Simulation summary

crystal & space group & system & method & remark & result & experiment \\
\hline
Ca & Im-3m & - & DFT (PBEsol) & - & density 1.647 g/cm³; mean distance to the nearest neighbour 3.744 Å; lattice constant a 4.323 Å; shortest distance from Ca to another atom 3.744 Å & density = 1.487 g/cm³ (bcc, 773 K), a = 4.48 Å (β, bcc, high-temperature phase) \\
Hg3Se2Te & P-3m1 & - & PET-OMat-S (machine-learned potential) & - & volume 26.0 Å³ per atom & - \\
trigonal CsRbHfF$_6$ & P3m1, #156 & +1% [11$\bar{2}$0] uniaxial strain & MACE-MPA-0 (machine-learned potential) & - & volume 20.0 Å³ per atom & - \\
trigonal ordered In$_{0.5}$Al$_{0.5}$N & P3m1, #156 & biaxial ε$_∥$ = +0.5%, (0001) plane & DFT (PBEsol) & - & strain normal to the (0001) plane -0.293 % & - \\
trigonal AuSb$_2$GaSe$_5$ & P3m1, #156 & - & PW91 & - & density of states within about 0.2 eV of the Fermi level 0.214 states/eV per atom & - \\
cubic KMnH$_3$ & Pm$\bar{3}$m, #221 & ferromagnetically ordered & DFT (PBE) & doubtful & density of states within about 0.4 eV of the Fermi level 0.415 states/eV per atom; spin polarisation near the Fermi level -66.38 % & - \\
monoclinic ordered Na$_{0.5}$Li$_{0.5}$AsSe$_2$ & Cm, #8 & - & PBEsol+D3 & - & electron effective mass 0.11 electron masses & - \\
orthorhombic ordered CuIn$_{0.5}$Ga$_{0.5}$O$_2$ & Pmma, #51 & - & SevenNet-0+D3(BJ) (machine-learned potential) & - & volume 12.6 Å³ per atom & - \\
rhombohedral ordered Cs$_{0.5}$Li$_{0.5}$Cl$_{0.5}$Br$_{0.5}$ & R3m, #160 & at a pressure of 1 GPa & DFT (PBE) & - & volume 29.4 Å³ per atom & - \\
AgSn & Pm-3m & - & DFT (PBE) & doubtful & mean Fermi velocity 11.86 10⁵ m/s & - \\
SnGe3 & P-4m2 & +2% biaxial strain in the (110) plane, other dimensions held & DFT (r2SCAN) & - & calculated band gap 0.00 eV & - \\
Ge5Si7 & P3m1 & +1% uniaxial strain along [1-100] & DFT (PBEsol) & - & mean transverse strain -0.196 % & - \\
hexagonal Tl$_3$ClBr$_2$ & P$\bar{6}$m2, #187 & biaxial ε$_∥$ = +1.2%, (0001) plane & PET-MAD-S 1.6 (machine-learned potential) & - & volume 36.4 Å³ per atom & - \\
FeMo2 & P-3m1 & P-3m1 order with 67% unlike pairs & DFT (PBEsol) & - & formation energy 0.14 eV per atom & - \\
trigonal Ta$_2$MoC$_3$ & P$\bar{3}$m1, #164 & - & DFT (r2SCAN) & - & lattice constant a 3.137 Å; lattice constant c 7.677 Å; density 12.54 g/cm³; mean distance to the nearest neighbour 2.213 Å & - \\
orthorhombic KNaAgI$_3$ & Pmm2, #25 & - & PBE+D3 & - & hole mass (harmonic mean over directions) 1.296 m_e & - \\
trigonal VSnSe$_4$ & P3m1, #156 & - & PBE+D3(BJ) & - & density of states within about 0.2 eV of the Fermi level 0.424 states/eV per atom; spin polarisation near the Fermi level 70.04 %; largest spin moment on one atom 1.266 μB & - \\
rhombohedral Ba$_2$LaSbO$_6$ & R$\bar{3}$, #148 & biaxial ε$_∥$ = +1%, (0001) plane & DFT (PBE) & - & strain normal to the (0001) plane -0.929 % & - \\
TiN & - & - & revPBE & - & density of states within about 0.2 eV of the Fermi level 0.434 states/eV per atom; mean Fermi velocity 6.925 10⁵ m/s; shear modulus (Hill average) 180.7 GPa; Young's modulus (Hill average) 441.6 GPa; elastic constant C11 548.6 GPa; elastic constant C12 122.6 GPa & shear modulus = 192 GPa (cubic), Young's modulus = 350 GPa, C11 = 625 GPa (cubic), C12 = 171 GPa (cubic) \\
B32 LiIn & - & - & RPBE & - & density of states within about 0.2 eV of the Fermi level 0.216 states/eV per atom; mean Fermi velocity 6.514 10⁵ m/s & - \\
AsSbSeTe$_2$ & - & sheet & MACE-MPA-0 (machine-learned potential) & - & formation energy -0.12 eV per atom & - \\
W5Mo2N7 & P-6m2 & +2% uniaxial strain along [0001] & DFT (r2SCAN) & - & volume 10.3 Å³ per atom & - \\
rhombohedral RbSbF$_6$ & R$\bar{3}$, #148 & +2.4% biaxial strain in (10$\bar{1}$0), no Poisson relaxation & AM05 & - & electron effective mass 1.06 electron masses & - \\
orthorhombic FeMoAs$_2$ & Pmn2$_1$, #31 & biaxial ε$_∥$ = -3%, (100) plane & PET-OMat-S (machine-learned potential) & - & energy relative to the unstrained cell 18.72 meV/atom; mean in-plane stress, positive in tension -6.544 GPa & - \\
ordered PbS$_{0.5}$Se$_{0.5}$ & - & sheet, +0.75% in-plane biaxial strain & DFT (PBEsol) & - & mean distance to the nearest neighbour 2.721 Å; height between the outermost atoms 2.773 Å; shortest distance from Pb to its first shell of neighbours 2.666 Å & - \\
orthorhombic TiTaNbMo$_3$ & Cmm2, #35 & under +0.75% shear between [001] and [010] & PET-OMat-S (machine-learned potential) & - & energy relative to the unstrained cell 0.190 meV/atom; shear stress 0.494 GPa & - \\
orthorhombic ZnSiO$_3$ & Ibam, #72 & starting from the C2/c structure & HSE06+D4 & - & calculated smallest direct gap 5.422 eV & - \\
rhombohedral ordered ScIn$_{0.5}$Ga$_{0.5}$O$_3$ & R3, #146 & biaxial ε$_∥$ = -1.2%, (0001) plane & DFT (PBEsol) & - & energy relative to the unstrained cell 3.879 meV/atom; mean in-plane stress, positive in tension -4.312 GPa & - \\
tetragonal MnSe & I$\bar{4}$m2, #119 & biaxial ε$_∥$ = -1%, (110) plane & DFT-LDA & - & highest zone-centre vibration of the computed cell 250.3 cm⁻¹; largest spin moment on one atom 3.707 μB; energy relative to the unstrained cell 0.497 meV/atom; mean in-plane stress, positive in tension -0.331 GPa & - \\
tetragonal SnPb$_3$ & P$\bar{4}$m2, #115 & cell parameters taken from GePb$_3$ & DFT (PBE) & - & calculated band gap 0.00 eV & - \\
trigonal K$_{1.5}$Na$_{0.5}$CrO$_4$ & - & +2% [0001] uniaxial strain & DFT (PBEsol) & without LO-TO splitting & highest zone-center phonon 980 cm⁻¹ & unstrained K1.5Na0.5CrO4 (P-3m1): highest zone-centre phonon = 943.5 cm⁻¹ (powder, 297 K, infrared absorption) \\
monoclinic HfSi$_2$N$_4$ & P2$_1$/m, #11 & - & PET-OMat-S (machine-learned potential) & - & formation energy -1.20 eV per atom & - \\